Calculated properties

the AlSb(110) surface (15.2 Å thin film) was studied in HSE06, where its electron affinity equals 4.1 eV. Experimentally, the (110) surface of AlSb (F-43m) has an electron affinity of 3.65 eV (single crystal, (110) face, photoelectric threshold minus gap).
Within PBE, a neutral W vacancy in ordered W₀.₅Mo₀.₅Se₀.₅Te₁.₅ (P3m1, #156) (24-site supercell) is found to have a total spin magnetic moment of the cell of 0.000 μB and a largest single-site spin moment (m_max) of 0.000 μB.
Within rev-vdW-DF2, a sheet of MoSeTe (P-3m1) (3 layers) (remark: doubtful) is found to have an electron affinity of 3.9 eV.
ordered In₀.₅Ga₀.₅S₀.₅Se₀.₅ (P6̄m2, #187) was studied in PBE+D3(BJ), where its unit-cell parameter a equals 3.811 Å and its cell length c equals 16.07 Å.
the Zn₂MgO₃(112̄0) surface (P3m1, #156) (4.8 Å thin film) was studied in LDA, where its E_vac − E_VBM equals 5.9 eV.
Within PBEsol, the (110) surface of chalcopyrite CuInS2 (I-42d) (5.9 Å film) is found to have an electron affinity of 4.2 eV. In experiments on CuInS2 (chalcopyrite, I-42d), the electron affinity is 4.04 eV.
Within PBE, the TaGe₂(0001) surface (P6₂22, #180) (9.0 Å thin film) is found to have an electronic density of states near the Fermi level (within about 0.2 eV) of 0.834 states/eV per atom.
Within PBE, LiSbSe₂ (Cm, #8) is found to have a unit-cell parameter a of 5.774 Å, a lattice constant b of 5.729 Å, a cell length c of 5.922 Å, a ρ of 4.863 g/cc, a mean nearest-neighbour (NN) spacing of 2.655 Å and a lattice parameter β (conventional cell) of 92.00 °.
Within LDA, the Cu₄SrAs₂(101̄0) surface (R3̄m, #166) (6.1 Å thin film) is found to have an electronic density of states near the Fermi level (within about 0.2 eV) of 0.377 states/eV per atom.
ordered Mg₀.₅Zn₁.₅SnO₄ (R3̄m, #166) was studied in HSE06@PBE, where its calculated bandgap equals 2.4 eV.
SnHfS₂Se₂ (P2/m, #10) was studied in rev-vdW-DF2, where its mean atomic volume equals 24 Å³ per atom.
A neutral Se vacancy in chalcopyrite CuGaSe2 (I-42d) (32-atom cell) was studied in PBEsol, where its mean outward relaxation of the nearest neighbours around the defect equals 0.063 Å and its maximum host-atom displacement equals 0.640 Å.
the Ni₃Co(0001) surface (P6₃/mmc, #194) (8.0 Å thin film) was studied in WC (remark: doubtful: it includes the strain energy of another functional's geometry), where its surface energy γ equals 2.2 J/m².
PdFeSrGe₂ (I4̄m2, #119) was studied in PBEsol, where its ΔHf equals -0.5 eV/atom.
Within PBE, the B2 TiRu(110) surface (Pm3̄m, #221) (6.5 Å thin film) is found to have a work function of 4.6 eV.
the ferroelectric NaNO₂(110) surface (15.2 Å thin film) was studied in PBE, where its surface energy γ equals 0.1 J/m².
Zn on the Ga site in ordered In₀.₅Ga₀.₅P₀.₅Sb₀.₅ (R3m, #160) (1 out of 7) was studied in PBE, where its substitution energy E_sub equals -0.2 eV.
Within PBEsol, Sc2In2AlN5 (C2/m) (remark: without LO-TO splitting) is found to have a highest-frequency Γ mode without LO–TO splitting of 626 1/cm.
Within LDA, a neutral Ge vacancy in Y₂GeI₂ (R3̄m, #166) (35-site supercell) is found to have a calculated widest gap in the density of states around EF of 0.223 eV and a calculated E_LUMO − E_HOMO of 0.000 eV.
the CoRu₃(001) surface (C2/m, #12) (4.6 Å thin film) was studied in LDA, where its electronic density of states near the Fermi level (within about 0.2 eV) equals 1.539 states/eV per atom.
NbWGe2Si2 (Amm2) was studied in PBEsol, where its electronic density of states near the Fermi level (within about 0.2 eV) equals 0.282 states/eV per atom.
CuTlSe2 (I-42d) was studied in PBEsol, where its mean atomic volume equals 25 Å³ per atom. As measured, CuTlSe2 (I-42d) has a volume of 24.81 Å³/atom (diffraction).
N on the O site (site 2 of 10) in MgGe₂O₅ (Pc, #7) (1 out of 20) was studied in HSE06@PBE, where its calculated widest gap in the density of states around EF equals 2.787 eV, its calculated E_LUMO − E_HOMO equals 2.787 eV, its total spin magnetic moment of the cell equals 1 μB and its largest single-site spin moment (m_max) equals 0.286 μB.
the ordered PbS₀.₆Se₀.₄(010) surface (Immm, #71) (9.2 Å thin film) was studied in TPSS, where its calculated bandgap equals 1.0 eV.